First-principles data

crystal	space group	case	method	remark	result	experiment
Mg3Te2Se	Cmc21	temperature: 600, bands: hse06, carriers: holes, doping: 19	AMSET without the carriers' screening of phonons (r²SCAN's bands fitted to HSE06's, with spin-orbit coupling)	-	Seebeck coefficient calculated with AMSET at 600 K and a hole concentration of 10¹⁹ cm⁻³ 470 μV K⁻¹; AMSET power factor S²σ at optimal hole doping at 600 K 5.1 μW/(cm K²); peak thermoelectric power factor (PF) for holes along the most favorable axis calculated with AMSET at 600 K 8.3 μW/(cm K²); best-to-worst-axis S²σ ratio at 600 K from AMSET, at the hole concentration that maximises the best-axis S²σ 3.2; p-type zT_max at 600 K for an assumed κ_lat 0.26	-
RbAgZrS3	P21/m	-	hybrid DFT (HSE06)	-	computed VBM–CBM gap 1.62 eV	-
K₂PdC₂	P3̄m1	-	G₀W₀@r²SCAN	-	fast impact-ionisation onset E_onset (electrons, G0W0) 5.46 eV; computed Eg (G0W0, as used in the ionization rates) 2.48 eV; G0W0 quasiparticle lifetime of electrons 15 eV above the conduction band minimum 0.59 fs	optical gap 2.55 eV (at the absorption edge's inflection point, at an unstated temperature, by diffuse reflectance, on a powder)
(0 0 1) CuAl₃As₂Se₂ surface	P4̄m2	-	DFT (r2SCAN)	may be polar	γ_surf 1.13 J/m2	-
(2 0 1̄) Fe₁₃Ge₂ surface	C2/m	-	DFT (r2SCAN)	-	workfunction 4.33 eV	-
ScIn₃S₆	R3	-	Boltzmann equation in the hybrid HSE06	-	relative weight of the Wigner coherence term in κ_lat at room temperature (BTE with the HSE06 hybrid functional) 10.00 %; anisotropy factor κ_lat(max)/κ_lat(min) at room temperature from the BTE with the HSE06 hybrid functional 1.19; κL along the lowest-κL direction (HSE06, 300 K) 2.42 W/mK; mean relative phonon linewidth at room temperature (BTE, HSE06) 3.28 %; average lattice thermal conductivity at room temperature from the Boltzmann transport equation (HSE06) 2.57 W/mK	-
chalcopyrite lithium gallium ditelluride	-	-	Boltzmann equation in r²SCAN	-	relative coherence contribution to the lattice thermal conductivity at room temperature (BTE, r2SCAN) 1.30 %; κL,max/κL,min at room temperature (r2SCAN, BTE) 1.41; minimum over directions of the lattice thermal conductivity κl at room temperature from r2SCAN Boltzmann transport 5.75 W/mK; average phonon linewidth-to-frequency ratio at room temperature from the Boltzmann transport equation with r2SCAN 1.07 %; Tr(κL)/3 at room temperature from DFT (r2SCAN) and the Boltzmann transport equation 6.54 W/mK	-
SnV₆O₁₂	R3̄	-	DFT (r2SCAN)	-	bulk modulus B0 222 GPa	-
KMg₂FeAlSi₃O₁₂	P1	-	DFT (r2SCAN)	-	ΔHf -2.80 eV atom⁻¹	-
clinopyroxene MgGeO3	C2/c	-	r²SCAN+rVV10	-	bulk modulus B0 133 GPa	bulk modulus 127 GPa (high-clinoenstatite, powder, 298 K, Birch-Murnaghan fit with K' fixed at 4, high-pressure XRD)
Y2BeO4	Pnma	-	DFT (r2SCAN)	-	volume per atom 13.0 Å³/atom	volume 12.98 Å³/atom (diffraction)
Mg2TaN3	Cmc21	-	r²SCAN+rVV10	-	ΔHf -1.30 eV atom⁻¹	-
HfTi₂N₂	Immm	-	r²SCAN+rVV10	-	net magnetic moment μ 0.00 μ_B/atom	-
(011̄2) Sr₅Cr₅O₁₄ surface	R3̄m	-	DFT (r2SCAN)	-	workfunction 3.45 eV	-
LiPd₃In₄	R3̄m	-	r²SCAN with the coupling to phonons	-	Sommerfeld constant γ from r2SCAN 8.38 mJ/(mol K²)	-
LaVO4	P21/c	temperature: 300	Boltzmann equation in r²SCAN	-	Tr(κL)/3 at room temperature from DFT (r2SCAN) and the Boltzmann transport equation 2.20 W/mK; minimum over directions of the lattice thermal conductivity κl at room temperature from r2SCAN Boltzmann transport 1.94 W/mK; κL,max/κL,min at room temperature (r2SCAN, BTE) 1.32; mean relative phonon linewidth at room temperature (r2SCAN) 3.1 %; relative coherence contribution to the lattice thermal conductivity at room temperature (BTE, r2SCAN) 19.46 %	-